When Li3BN2 [P42/mnm, #136] is calculated with r2SCAN meta-GGA, the formation energy is -0.96 eV/atom. Experimentally, it has a formation enthalpy of -534 kJ/mol, or -0.923 eV per atom (give or take 0.029). We ran HSE06 hybrid DFT on SiTe [Cmc21, #36] and found that its theoretical least direct gap is 1.08 eV. When ZrBe3 [Pmmn, #59] is calculated with r2SCAN meta-GGA, the density is 4.06 g/cm³, the energy above competing phases is 42 meV/atom, the cohesive energy is 4.46 eV/atom and the states at Fermi level is 0.52 per eV per atom. We ran HSE06 hybrid DFT on SrV3O7 [Pmmn, #59] and found that its theoretical band gap is 3.83 eV. When ordered Hf0.75Zr0.25O2 [I-42m, #121] is calculated with r2SCAN meta-GGA, the volume is 11.2 Å³/atom. When Hf6Co8Be15 [R3m, #160] is calculated with r2SCAN meta-GGA, the largest atomic moment is 1.87 μB, the magnetisation is 0.00 T, the size of the spin polarisation at Fermi level is 0.00 % and the lead of parallel spins over the best other order is -8 meV per magnetic atom. When AlSiO3 [P-31m] is calculated with r²SCAN+rVV10, the density is 3.20 g/cm³, the energy above competing phases is 88 meV/atom and the cohesive energy is 6.40 eV/atom. When Ni(NH3)2C2O4 [C2/m, #12] is calculated with r²SCAN+rVV10, the theoretical band gap is 2.40 eV.